Simulation summary

Compound; Space group; Case; experiment; Functional; Remark; Result
monoclinic As32Be16RhSn15; P2, #3; (001) slab; -; r²SCAN; may be polar; surface energy 1.0 J/m2
Mg4Rh3Ag; R-3m; -; -; r2SCAN+rVV10; -; formation energy -0.4 eV/atom
monoclinic GaPt2Sr2; C2/c, #15; -; -; r²SCAN; -; "shear modulus 33 GPa; Young's modulus 87 GPa"
rhombohedral Al3ZnZr2; R-3m, #166; (01-12) slab; -; r²SCAN; -; surface energy 1.9 J/m2
orthorhombic I3Pu; Cmcm, #63; -; -; r2SCAN+rVV10; -; calculated least direct gap 0.53 eV
Sc6Te2Se; C2/m; -; -; HSE06; -; calculated band gap 0.0 eV
cubic Gd3InO; Pm-3m, #221; -; -; r²SCAN; -; "density 8.85 g/cm³; energy above competing phases 1 meV/atom; cohesive energy 4.99 eV/atom; states at Fermi level 0.41 per eV per atom"
hexagonal O8Ti3Zn2; P6_3mc, #186; Ag_{Ti}; -; r2SCAN, against HSE06's band edges; -; "defect's donor level, below the conduction-band bottom 2.93 eV; defect's acceptor level, above the valence-band top 1.35 eV; defect's deepest level, from the nearer band edge 1.86 eV"
altaite (PbTe); -; (100) slab; -; r²SCAN; -; surface energy 0.2 J/m2
VNi2Ir; P4/mmm; -; -; GGA-PBEsol; -; formation energy -0.3 eV/atom
tetragonal CuInMgTe3; P-4, #81; -; -; HSE06; -; calculated band gap 1.4 eV
monoclinic C5Hf6; C2/m, #12; -; -; a learned potential, quasi-harmonic to first order, on a structure that the potential relaxed and DFT didn't; -; "mean linear thermal expansion at 300 K by a learned potential 5.0 10⁻⁶/K; mean linear thermal expansion from 300 to 1000 K by a learned potential 5.9 10⁻⁶/K; mean Grüneisen parameter at 300 K by a learned potential 1.33; thermal pressure coefficient at 300 K by a learned potential 3.11 MPa/K"
tetragonal Ba2CsNb3O10; P4/mmm, #123; -; band gap 3.25 eV (powder, diffuse reflectance); HSE06; -; calculated band gap 2.8 eV
orthorhombic AuSiYb; Imm2, #44; -; -; r2SCAN+rVV10; -; formation energy -0.8 eV/atom
hexagonal Cu7Pd6; P6_3/mmc, #194; -; -; r²SCAN; -; net magnetic moment 0.0 μB/atom
Ti3BiTe; P21/m; (001) surface; -; r²SCAN; -; "adsorption energy of COOH by r2SCAN -1.50 eV; adsorption energy of HCOO by r2SCAN -3.21 eV; adsorption energy of COOH less that of HCOO by r2SCAN 1.716 eV"
weberite-type La3TaO7; Cmcm; -; -; PBEsol ΔSCF, scaled to measurement; -; estimated energy of Ce³⁺'s lowest 4f-5d absorption 3.06 eV
orthorhombic GeO2; Ibam, #72; -; "GeO2 (amorphous): density 3.638 g/cm³; GeO2 (phase not stated): cohesive energy 5.01 eV per atom (heats of formation)"; r²SCAN; -; "density 3.74 g/cm³; energy above competing phases 84 meV/atom; cohesive energy 4.92 eV/atom"
Rh16W7O42(SO6); Fmmm; -; -; r²SCAN; -; net magnetic moment 0.0 μB/atom
pyrochlore Cd2Ir2O7; -; -; -; r²SCAN; -; "shear modulus 86 GPa; Young's modulus 225 GPa"
orthorhombic BiHo4S2; Cmcm, #63; -; -; r²SCAN; -; formation energy -1.6 eV/atom
alpha-AgS2Sb; C2/c, #15; (110) slab; -; r2SCAN+rVV10; -; surface energy 0.5 J/m2
trigonal AgCdLaP2; P3m1, #156; -; -; r²SCAN; -; formation energy -0.8 eV/atom
tetragonal O6Sn2Ti; P4_2/mnm, #136; -; -; a search for surface states (r2SCAN); -; "calculated reach of empty surface states into the gap 0.25 eV; calculated reach of filled surface states into the gap 0.40 eV; calculated part of the gap that surface states fill 0.64 eV"